Compound & Symmetry & Case & measured & Method & Remark & Highest phonon wavenumber at q = 0 (without LO–TO splitting) [cm^-1] \\
\hline
TaNb3C2N2 & I4/mmm & -1.5% biaxial strain in the (001) plane & - & PBEsol & without LO-TO splitting & 642 \\
Ni$_{2}$InGe & Fm$\bar{3}$m & - & - & MACE-MPA-0 (machine-learned potential) & without LO-TO splitting & 167 \\
ordered In$_{0.5}$Ga$_{0.5}$Sb & P3m1 & - & - & PET-OMAD-S (machine-learned potential) & without LO-TO splitting & 197 \\
YSc3Ga3N7 & I4mm & - & - & MACE-MPA-0 (machine-learned potential) & without LO-TO splitting & 725 \\
LiBiO$_{2}$ & P4mm & +4.5% isotropic strain within the (100) plane & - & PBE+D3(BJ) & without LO-TO splitting & 543 \\
Si2CGe & P3m1 & -3.6% uniaxial strain along [0001] & - & GFN1-xTB (tight binding) & without LO-TO splitting & 708 \\
MoO2 & P42/mnm & on the lattice of PbO2 & MoO2 (monoclinic, P21/c): highest zone-centre phonon 740 cm⁻¹ (film, Raman spectroscopy) & r2SCAN & without LO-TO splitting & 394 \\
SnCdGe$_{2}$P$_{4}$ & Cm & - & - & PET-OMat-S (machine-learned potential) & without LO-TO splitting & 349 \\
zinc blende ZnO & - & - & ZnO (P63mc): highest zone-centre phonon 551.7 cm⁻¹ (single crystal, 10 K, inelastic neutron scattering) & MS2 & without LO-TO splitting & 386 \\
Bi$_{3}$SbSe$_{6}$ & R3m & - & - & GFN1-xTB (tight binding) & without LO-TO splitting & 240 \\
NiMoP$_{2}$ & P6$_{3}$/mmc & +1.2% uniaxial strain parallel to [0001] & - & PBE & without LO-TO splitting & 380 \\
Zr$_{2}$TiVSi$_{4}$ & Pmmm & - & - & PET-MAD-S 1.6 (machine-learned potential) & without LO-TO splitting & 376 \\
boron phosphide (BP) & P$\bar{6}$m2 & +2% isotropic strain within the (0001) plane & unstrained BP (zinc blende, F-43m): highest zone-centre phonon 794 cm⁻¹ (300 K, Raman scattering) & LDA & without LO-TO splitting & 921 \\
Y4PN3 & Pm-3m & - & - & SevenNet-l3i5 (machine-learned potential) & without LO-TO splitting & 407 \\
L10 TiGa & P4/mmm & +1.2% uniaxial strain along [001] & - & r2SCAN & without LO-TO splitting & 264 \\
ordered W$_{0.5}$Mo$_{0.5}$ & Cmmm & -1% isotropic strain within the (100) plane & - & PBEsol & without LO-TO splitting & 264 \\
Si2GeSn & P-4m2 & +1% biaxial strain in the (110) plane, other dimensions held & - & r2SCAN & without LO-TO splitting & 373 \\
Zr$_{3}$P$_{2}$S$_{3}$ & P$\bar{6}$2m & - & - & PET-OMat-S (machine-learned potential) & without LO-TO splitting & 388 \\
K$_{2}$PtC$_{2}$ & P$\bar{3}$m1 & - & highest zone-centre phonon 1840 cm⁻¹ (powder, Raman) & optB88-vdW & without LO-TO splitting & 1803 \\
GaCu$_{2}$Zn & P4/mmm & - & - & SevenNet-l3i5 (machine-learned potential) & without LO-TO splitting & 198 \\
Nb$_{2}$TiTaO$_{8}$ & Cm & - & - & PET-OMat-S (machine-learned potential) & without LO-TO splitting & 852 \\
cubic trivanadium silicide & - & - & - & PET-OMAD-S (machine-learned potential) & without LO-TO splitting & 353 \\
lithium bismuthate (LiBiO$_{3}$) & R$\bar{3}$ & - & - & PBE+D3 & without LO-TO splitting & 523 \\
ordered Cd$_{0.5}$Zn$_{0.5}$S & R3m & - & - & PBEsol & without LO-TO splitting & 325 \\
TaVO$_{4}$ & P$\bar{4}$2$_{1}$m & - & - & PET-OMat-S (machine-learned potential) & without LO-TO splitting & 817 \\
Li$_{6}$PBi & P$\bar{6}$m2 & - & - & PBE+D3(BJ) & without LO-TO splitting & 510 \\
SbMoN & P4/nmm & - & - & PBEsol & without LO-TO splitting & 589 \\
magnesium sulfide (MgS) & P6$_{3}$mc & +1% isotropic strain within the (0001) plane & unstrained MgS (Fm-3m): highest zone-centre phonon 240 cm⁻¹ (infrared spectroscopy) & PBEsol & without LO-TO splitting & 409 \\
SiGe & Pmma & -0.8% uniaxial strain along [001] & Si0.5Ge0.5 (diamond-type random alloy, Fd-3m): highest zone-centre phonon 490 cm⁻¹ (film, 300 K, Raman scattering) & PBEsol & without LO-TO splitting & 482 \\
B2 iron rhodium & Pm$\bar{3}$m & - & - & PBEsol & without LO-TO splitting & 198 \\
half-Heusler ZrPdSn & - & +1.5% isotropic strain within the (111) plane & - & PBE & without LO-TO splitting & 188 \\
rock salt rubidium chloride & - & - & RbCl (Fm-3m): highest zone-centre phonon 118 cm⁻¹ (film, far-infrared transmission) & PET-MAD-S 1.6 (machine-learned potential) & without LO-TO splitting & 119 \\